Fe<sub>2</sub>Se<sub>3</sub>O<sub>9</sub> (P6<sub>3</sub>/m, No. 176) by LDA => unit-cell edge length a 7.546 angstrom, c lattice constant 6.968 angstrom [measured: a = 7.872, c = 7.326 Å (single crystal, single-crystal X-ray diffraction)]
MgGaAlTeSe3 (P1) by r2SCAN+rVV10 => √⟨u_a²⟩ of Se at 298 K 0.110 angstrom, rms displacement of Se along the b axis at 298 K 0.110 angstrom, √⟨u_c²⟩ of Se at 298 K 0.105 angstrom
AuMn<sub>2</sub>I<sub>8</sub> (C2/m, No. 12) by r2SCAN+U+rVV10 => Au quadrupolar coupling magnitude 154 MHz, highest pure quadrupole resonance frequency of gold 77.4 MHz
InAuSc (P6<sub>3</sub>/mmc, No. 194) by r²SCAN => V<sub>zz</sub>(Au) -6.31 ×10²¹ V/m², Au quadrupolar asymmetry parameter η<sub>Q</sub> 0.00
BiGeTeO<sub>6</sub> (P-31c, No. 163) by r²SCAN => first-neighbor distance r(Ge–O) 1.91 angstrom, first-neighbor distance r(Te–O) 2.05 angstrom, first-neighbor distance r(Bi–O) 2.40 angstrom
WCuYb<sub>2</sub>O<sub>6</sub> (C2/m, No. 12) by HSE06 => largest sphere-integrated Yb moment magnitude 0.54 Bohr magnetons
SnRhRuHf (I-4m2, No. 119) by r²SCAN => average volume per atom 17 Å³ per atom
Heusler AlTaCo<sub>2</sub>, neutral Al vacancy, under aluminum-rich conditions by r²SCAN => formation energy of the unrelaxed defect 4.53 eV
LaOsSi3 (I4mm) by r²SCAN => V<sub>zz</sub>(Os) -6.26 ×10²¹ V/m², Os quadrupolar asymmetry parameter η<sub>Q</sub> 0.00
ZnIrNb (Cmcm, No. 63) by r²SCAN => V<sub>zz</sub>(Ir) -10.2 ×10²¹ V/m², Ir quadrupolar asymmetry parameter η<sub>Q</sub> 0.95
Al<sub>10</sub>Ba<sub>7</sub> (R-3m, No. 166) by r²SCAN => nearest-neighbour Al–Al distance 2.72 angstrom, first-neighbor distance r(Ba–Al) 3.50 angstrom
IrPSeS<sub>3</sub> (C2/m, No. 12), 193Ir Mössbauer spectrum by r2SCAN+rVV10 => nuclear quadrupole splitting of Ir 0.83 mm/s, V<sub>zz</sub>(Ir) 5.32 ×10²¹ V/m², Ir quadrupolar asymmetry parameter η<sub>Q</sub> 0.32
CuFeMg<sub>4</sub>La<sub>2</sub> (Amm2, No. 38) by r²SCAN => magnetic Curie temperature 256 K, magnetic ordering temperature in the mean-field approximation 340 K, Curie-Weiss temperature θ<sub>CW</sub> 340 K, magnon band width 141 meV
Pt2CuAu (R-3m) by r²SCAN => V<sub>zz</sub>(Au) 1.71 ×10²¹ V/m², Au quadrupolar asymmetry parameter η<sub>Q</sub> 0.00, Au quadrupolar coupling magnitude 22.6 MHz, highest pure quadrupole resonance frequency of gold 11.3 MHz
Ir<sub>4</sub>RuCr (C2/m, No. 12) by r²SCAN => Ru quadrupolar asymmetry parameter η<sub>Q</sub> 0.20
Rh<sub>2</sub>NiBa<sub>2</sub> (Immm, No. 71) by r2SCAN + spin-orbit coupling => orbital magnetic moment of rhodium with spins along [1 0 0.42] 0.043 Bohr magnetons, orbital magnetic moment of rhodium with spins along [1 0 −0.47] 0.042 Bohr magnetons
Ba2MnPt3Sn4 (P-4m2) by r2SCAN + spin-orbit coupling => Mn orbital magnetic moment (spin quantization axis along c) 0.002 Bohr magnetons, orbital moment μ<sub>L</sub> of Mn with magnetisation parallel to [110] 0.003 Bohr magnetons
CuPd<sub>3</sub>Fe<sub>2</sub> (P4/mmm, No. 123) by r2SCAN + spin-orbit coupling => MCA constant -0.025 MJ/m³, magnetocrystalline energy -0.0064 meV per magnetic atom
MnBi<sub>2</sub>YO<sub>6</sub> (P1, No. 1) by r2SCAN + spin-orbit coupling => orbital magnetic moment of manganese with spins along [0.71 0.60 1] -0.026 Bohr magnetons, orbital magnetic moment of manganese with spins along [1 −0.06 −0.40] -0.004 Bohr magnetons
GaPtTa (F-43m, No. 216), H interstitial by DD-RSH-CAM => (+/-) thermodynamic transition level above the valence band edge 0.79 eV, (+/-) thermodynamic transition level below the conduction band edge 0.46 eV
FrV(SO4)2 (P-3) by r2SCAN + spin-orbit coupling => MCA constant -0.093 MJ/m³, magnetocrystalline energy -0.11 meV per magnetic atom
LaRhO3 (Pnma), interstitial Rh by HSE06 => (0/-) thermodynamic transition level above the valence band edge 2.09 eV, (0/-) thermodynamic transition level below the conduction band edge 0.04 eV
MnSiTe<sub>3</sub> (R-3, No. 148) by r2SCAN + spin-orbit coupling => Mn orbital magnetic moment (spin quantization axis along c) 0.027 Bohr magnetons, Si orbital magnetic moment (spin quantization axis along c) -0.001 Bohr magnetons, Te orbital magnetic moment (spin quantization axis along c) 0.016 Bohr magnetons, orbital contribution to the Si magnetic moment with spins oriented along the a axis -0.003 Bohr magnetons, orbital contribution to the Te magnetic moment with spins oriented along the a axis 0.037 Bohr magnetons
YSi<sub>2</sub>(10-10) [P6/mmm]/TaN(11-20) [P-62m] by r2SCAN+rVV10 => work of interfacial separation 1.54 J/m², V<sub>CPD</sub> -0.55 eV